First-principles data

[HSE06] Mn2SiO6 (space group P42/mnm, no. 136): calculated band gap = 2.2 eV
[r2SCAN+rVV10] Zr2S5 (space group R-3m): calculated band gap = 0.0 eV
[r²SCAN] Cu4WO5 (space group I-4, no. 82): calculated band gap = 0.9 eV
[HSE06] Ra4Bi2O9 (space group P-1, no. 2): calculated band gap = 1.9 eV
[HSE06] SiS2 (space group P42/nmc): calculated band gap = 2.6 eV
[r²SCAN] Cu3O4 (space group Pm-3n, no. 223): calculated band gap = 0.0 eV
[r²SCAN] Zr3Co3GaGe2 (space group P-62m): calculated band gap = 0.0 eV
[HSE06] Cs2NiAs2 (space group Cmcm): calculated band gap = 1.6 eV
[HSEsol] Fr2AgInF6 (space group Fm-3m, no. 225): calculated band gap = 4.0 eV
[r2SCAN+rVV10] Sr2ZnO2(SeO4) (space group Pca21, no. 29): calculated band gap = 2.5 eV
[r²SCAN] SrNi2As2 (space group I4/mmm): calculated band gap = 0.0 eV; vs experiment: band gap 0 eV (a metal, no gap)
[HSE06] GeReO4 (space group C2/m, no. 12): calculated band gap = 2.5 eV